Computed values

* orthorhombic ordered Sn₀.₅Ge₀.₅S in #31: DFT (LDA) theoretical VBM–CBM gap 0.4 eV
* Al4Te2SeS in P3m1: HSE06@PBE theoretical VBM–CBM gap 1.5 eV
* hexagonal SrO (strontium monoxide) in #194, initial structure: P63/mmc: GW (G₀W₀@PBE) theoretical VBM–CBM gap 4.6 eV; vs experimental value: SrO (Fm-3m): band gap 5.8 eV
* ZnSnN2 in R3m: rev-vdW-DF2 theoretical VBM–CBM gap 0.0 eV
* cubic NaCaHfNbO₆ in #216: DFT-HSE06 theoretical VBM–CBM gap 3.9 eV
* trigonal ordered CdSe₀.₅Te₀.₅ in #156, +3% biaxial strain parallel to (0001), zero out-of-plane strain: PBE0@PBE theoretical VBM–CBM gap 1.5 eV
* rhombohedral ScGaO₃ in #161, using the ScAlO₃ cell parameters: DFT-HSE06 theoretical VBM–CBM gap 6.7 eV
* α-elemental tin in #227, under biaxial strain of -0.5% in the (001) plane: LAK theoretical VBM–CBM gap 0.0 eV; vs experimental value: unstrained Sn (Fd-3m): band gap 0 eV (at an unstated temperature)
* trigonal ordered WS₁.₅Se₀.₅ in #156, under biaxial strain of +1.2% in the (0001) plane: PBE0@PBE theoretical VBM–CBM gap 1.9 eV
* orthorhombic Bi₄O₄TeSe in #65: HSE06@PBE theoretical VBM–CBM gap 0.7 eV
* monoclinic ordered Ga₁.₅Al₀.₅O₃ in #8: PBE+D3 theoretical VBM–CBM gap 2.5 eV; vs experimental value: Ga1.5Al0.5O3 (alloy, monoclinic beta, C2/m): band gap 5.15 eV (film, XPS energy loss onset)
* trigonal BaSnCO in #156, using the BaGeCO cell parameters: SCAN theoretical VBM–CBM gap 1.2 eV
* Zr₂As₂ClBr, free-standing 2D crystal: HSE06@PBE theoretical VBM–CBM gap 1.7 eV
* rhombohedral ordered Mg₀.₅Zn₀.₅O in #166: DFT (LDA) theoretical VBM–CBM gap 2.5 eV; vs experimental value: Mg0.5Zn0.5O (alloy): band gap 4.5 eV (film, metastable solid solution)
* PbO, sheet, +1% biaxial strain in its plane: HSE06@PBE theoretical VBM–CBM gap 3.5 eV
* monoclinic ordered Ge₀.₅Si₂.₅N₄ in #6, uniaxial [001] strain of -2.25%: HSE06@PBE theoretical VBM–CBM gap 5.4 eV